First-principles data

Sr3GeO in Imma, Si substituting for Ge, 1 in 8 by r²SCAN => energy of substitution 0.55 eV
HfSn4Se10 in P-3m1 by rVV10 => G_VRH 17.80 GPa, Hill-averaged Young's modulus 45.54 GPa, C11 96.50 GPa, C12 26.64 GPa
2Ha-TaSe2, Hf substitutional on Ta (HfTa), 1/8 substitution by r²SCAN (remark: doubtful: it includes the strain energy of another functional's geometry) => energy of substitution -1.05 eV
monoclinic Al6P5Sb in C2 by HSE => calculated direct gap Eg,dir 1.808 eV
orthorhombic OsGa2 in Fddd, neutral antisite Ga on the Os sublattice (GaOs), Ga-rich environment, 36 atoms per supercell by rev-vdW-DF2 (remark: doubtful: it includes the strain energy of another functional's geometry) => ΔEf 2.85 eV
trigonal HfPtAl in P31m, neutral missing Al atom (VAl), 27-atom supercell, referenced to the pure elements by GGA-PBEsol => ΔEf 2.59 eV
Ti2SnPtS8 in P3m1, neutral S vacancy (site 1 of 8), 36-atom cell by PBEsol+SOC (remark: doubtful: the moment doesn't fit the electron count, so bands are partly filled on this k-mesh) => net spin magnetisation per cell 1.866 μB, maximum site-projected spin moment 0.482 μB, largest orbital moment magnitude on any atom 0.006 μB
orthorhombic La2Au3Ag in Fmmm, Cd substitutional on Au (CdAu) (site 1 of 2), 1/18 substitution by GGA-PBEsol => density of states within about 0.4 eV of the Fermi energy 0.727 states/eV per atom
orthorhombic Ag2Te3 in Immm by PET-OMAD-S (machine-learned potential) => softest optical mode frequency at q = 0 (negative if unstable) 17.30 1/cm
orthorhombic GdAlO3 in Imma, N substitutional on O (NO) (5-fold site), 1/24 substitution by GGA-PBEsol => length of lattice vector a 5.222 Å, b-axis lattice constant 7.460 Å, unit-cell parameter c 5.285 Å, average distance from the impurity site to the 2 nearest atoms 1.939 Å, change in cell volume per atom 0.511 %
Mg3Ir2Ag, film with its surfaces parallel to the (110) planes, approximately 11 Å thick, indexed in the ordered unit cell, with Pd on the outermost Ag sites by HISS => calculated E_gap 0.00 eV
tetragonal Ta4PtNi in P4/mcc, (101) surface plane, film thickness 3.9 Å by BEEF-vdW => vacuum work function 4.55 eV
monoclinic Mg2Zn4Se3Te3 in Cm, neutral antisite Te on the Se sublattice (TeSe) (site 3 of 3), 36-atom supercell, referenced to the pure elements by PET-MAD-S 1.6 (machine-learned potential) => ΔEf 0.59 eV
enargite (Cu3AsS4) by GGA-PBEsol => density of states within about 0.4 eV of the Fermi energy 0.211 states/eV per atom
trigonal SnSb4Se7 in P-3m1, Ge substitutional on Sn (GeSn), 1/4 substitution by BEEF-vdW => calculated maximum bandgap in the neighbourhood of the Fermi energy 0.458 eV, calculated occupied-unoccupied gap 0.458 eV
ZrBi in P4/nmm by SG4 => volume 24.5 Å3/atom; vs expt.: ZrBi (Cmcm): volume = 24.80 Å³/atom (293 K, diffraction)
double perovskite Ca2CoTeO6, (010) surface plane, film thickness 5.6 Å by rMS-RPBEl => CBM depth below vacuum 4.38 eV
Sr2IrPt3Ge4 in C222, Ba substituting for Sr, 1 in 6 by HSE => energy of substitution 0.38 eV
SrCaCr2O8 in I-4m2 by HSE => calculated maximum bandgap in the neighbourhood of the Fermi energy 3.928 eV, calculated occupied-unoccupied gap 3.928 eV
rhombohedral Mg3CdZn3O7 in R3m by r²SCAN => calculated maximum bandgap in the neighbourhood of the Fermi energy 1.049 eV, calculated occupied-unoccupied gap 1.049 eV
hexagonal MoPd5 in P-62m by GGA-PBEsol => B0 230 GPa
RuP3 in P-1, Te substituting for P (site 4 of 6), 1 in 36 by PET-OMAD-S (machine-learned potential) => energy of substitution 2.34 eV
trigonal Sn2PtS2Se4 in P3m1 by HSE => calculated maximum bandgap in the neighbourhood of the Fermi energy 0.761 eV, calculated occupied-unoccupied gap 0.761 eV
monoclinic RbSO2H in C2/m, N substitutional on O (NO) (site 2 of 3), 1/16 substitution by SCAN0 => calculated occupied-unoccupied gap 3.433 eV, net spin magnetisation per cell 1 μB, maximum site-projected spin moment 0.538 μB
trigonal Sc2Rh3Ga in P-3m1 by r²SCAN => length of lattice vector a 4.430 Å, unit-cell parameter c 10.85 Å
tetragonal RhAg2Zn5 in I4/mmm, (100) surface plane, film thickness 7.8 Å by GGA-PBEsol (remark: doubtful) => density of states within about 0.2 eV of the Fermi energy 0.277 states/eV per atom
cubic RuCoGaGe in F-43m, (110) surface plane, film thickness 10.4 Å by LDA => density of states within about 0.2 eV of the Fermi energy 0.516 states/eV per atom
hexagonal RbZnP in P-6m2, Ge substitutional on P (GeP), 1/12 substitution by PBEsol+D3(BJ) (remark: doubtful: it includes the strain energy of another functional's geometry) => energy of substitution 1.71 eV
monoclinic Sn2S2SeTe in Pm by r2SCAN+D3(BJ) => length of lattice vector a 6.227 Å, b-axis lattice constant 3.826 Å, unit-cell parameter c 6.601 Å, density 5.364 g/cc, average nearest-neighbor distance 2.672 Å, mean bond length at the Sn site for 6-fold coordination 2.704 Å
Cu4AlGa3O8 in C2/m by r²SCAN => mean bond length at the Al site for 6-fold coordination 1.928 Å, mean bond length at the Ga site for 6-fold coordination 1.985 Å
orthorhombic InGa4Sb5 in Imm2, (100) surface plane, film thickness 8.8 Å by BEEF-vdW => CBM depth below vacuum 4.19 eV
Rb3ErP2O8 in P-3m1, Cs substituting for Rb (12-fold site), 16.7% Cs by GGA-PBEsol (remark: doubtful) => calculated maximum bandgap in the neighbourhood of the Fermi energy 3.413 eV, calculated occupied-unoccupied gap 0.746 eV